* NaBiS$_{2}$ (sodium bismuth sulfide) (R$\bar{3}$m), (11$\bar{2}$0) facet, 4.0 Å film: HSE06 electron affinity 2.29 eV
* MgPbSSe (R3m): PBEsol lattice constant a 3.983 Å, lattice constant c 19.98 Å
* TiSi, (010) film, about 9 Å thick, with Cu for the outermost Si: r2SCAN density of states within about 0.2 eV of the Fermi level 0.862 states/eV per atom
* Co, (001) film, about 9 Å thick, with Cu for the outermost Co: RPBE theoretical band gap 0.00 eV
* α-ThSi2-type LaSi2 (I41/amd), (100) surface, 10.7 Å film: PET-OMAD-S (machine-learned potential) surface energy 0.79 J/m²
* VWS₂Se₂ (P3m1), neutral selenium-on-sulfur antisite defect (next to 3 V), 24-atom cell, from the pure elements: r2SCAN+rVV10 (remark: doubtful: it includes the strain energy of another functional's geometry) defect formation energy 0.53 eV
* Sr$_{3}$Ir$_{2}$O$_{7}$ (strontium iridium oxide) (Ccce), V$_{\mathrm{O}}$[0] center (site 1 of 3), 48-atom cell: PBEsol (remark: doubtful) density of states within about 0.4 eV of the Fermi level 0.513 states/eV per atom
* Ba$_{2}$SnTiO$_{6}$ (barium tin titanium oxide) (Amm2), V$_{\mathrm{O}}$[0] center (next to 1 Sn and 1 Ti), 30-atom cell: HSEsol theoretical widest gap near the Fermi level 2.138 eV, theoretical gap between filled and empty levels 2.138 eV
* InBP$_{2}$ (R3m), Al$_{\mathrm{In}}$ center, 1 in 7: LDA (remark: doubtful: it includes the strain energy of another functional's geometry) substitution energy -1.46 eV
* ZrSn$_{2}$GeSi$_{2}$N$_{8}$ (Pm): PBEsol mean distance from Sn to its 4 nearest neighbours 2.027 Å, mean distance from Zr to its 4 nearest neighbours 2.048 Å
* ordered In₀.₂Ga₀.₂Al₀.₆As (R3m, #160), Zn_Al center (site 3 of 3), 1 in 12: PBE+D3(BJ) theoretical widest gap near the Fermi level 0.452 eV, theoretical gap between filled and empty levels 0.000 eV
* Ti$_{7}$WC$_{4}$ (titanium tungsten carbide) (R3m), V$_{\mathrm{C}}$[0] center (next to 5 Ti and 1 W), 24-atom cell: PBEsol density of states within about 0.4 eV of the Fermi level 0.710 states/eV per atom
* HfSnSi$_{2}$O$_{8}$ (I$\bar{4}$m2), V$_{\mathrm{Si}}$[0] center (site 1 of 2), 36-atom cell: PBE mean outward shift of the defect site's first shell of neighbours 0.057 Å, largest shift of a host atom 0.080 Å
* TiNbC2 (P4/mmm): r2SCAN (remark: doubtful) density of states within about 0.4 eV of the Fermi level 0.305 states/eV per atom, energy of mixing from TiC and NbC in the Fm-3m structure -26.16 meV/atom
* Ni3Al4 (C2/m), (001) surface, 18.6 Å film: MACE-MPA-0 (machine-learned potential) surface energy 1.88 J/m²
* SnO$_{2}$ (tin dioxide) (I$\bar{4}$2d), (110) facet, 6.2 Å film: PBE electron affinity 6.01 eV [lab value: SnO2 (P42/mnm): electron affinity = 4.9 eV]
* Ru$_{4}$Ge$_{3}$Si (R3): r2SCAN lattice constant a 6.849 Å, lattice constant c 8.276 Å
* Fe$_{5}$Ni intermetallic (Cmmm), (010) facet, 18.1 Å film: LDA (remark: doubtful: it includes the strain energy of another functional's geometry) surface energy 3.03 J/m²
* Ta$_{2}$O$_{5}$ (tantalum pentoxide) (Cmmm), (110) facet, 11.1 Å film: PBEsol ionization potential 6.55 eV
* hexagonal tungsten disilicide (P6$_{2}$22), Ga$_{\mathrm{Si}}$ center, 1 in 18: WC (remark: doubtful: it includes the strain energy of another functional's geometry) substitution energy 0.22 eV
* CuAu-type NaBi: PET-OMAD-S (machine-learned potential) volume 27.8 Å³ per atom
* (010) WSiGe surface (Cmmm), 11.9 Å film: r2SCAN (remark: doubtful: it includes the strain energy of another functional's geometry) surface energy 1.90 J/m²
* TaVP$_{2}$ (tantalum vanadium phosphide) (Imm2): PBE lattice constant a 3.236 Å, lattice constant b 3.295 Å, lattice constant c 11.06 Å, density 8.278 g/cm³, mean distance to the nearest neighbour 2.448 Å, shortest distance between two atoms 2.409 Å
* GaAl$_{6}$As$_{7}$ (gallium aluminum arsenide) (Cm), V$_{\mathrm{As}}$[0] center (site 6 of 7), 42-atom cell: PBE (remark: doubtful) net spin moment of the cell 0.934 μB
* cubic perovskite cesium lead chloride: PBEsol volume 35.6 Å³ per atom [lab value: volume = 35.22 Å³/atom (diffraction)]
* A15 niobium-germanium: PET-OMAD-S (machine-learned potential) volume 16.7 Å³ per atom [lab value: volume = 17.25 Å³/atom (diffraction)]
* CsMn$_{2}$P$_{2}$ (cesium manganese phosphide) (I4/mmm), (101) facet, 7.4 Å film: SevenNet-0 (machine-learned potential) surface energy 0.83 J/m²
* (010) Al$_{3}$PAs$_{2}$ surface (Cc), 11.9 Å film: PBEsol electron affinity 4.50 eV
* Pt$_{3}$PdBi$_{7}$Sb (platinum palladium bismuth antimonide) (R3): PBE density of states within about 0.4 eV of the Fermi level 0.416 states/eV per atom, energy of mixing from Pt3PdBi8 and Pt3PdSb8 in the R-3 structure 2.883 meV/atom
* LiBiSeTe (Pmn2$_{1}$): PBEsol energy of formation -0.54 eV per atom
* SiC3 (R3m), neutral C-on-Si antisite, under -0.75% of biaxial strain in the (0001) plane ({111} on the underlying cubic axes), 28-atom cell: TPSS theoretical widest gap near the Fermi level 1.543 eV, theoretical gap between filled and empty levels 1.543 eV
* NiCuAl intermetallic (Cm), (010) facet, 8.2 Å film: AM05 (remark: doubtful: it includes the strain energy of another functional's geometry) surface energy 2.19 J/m²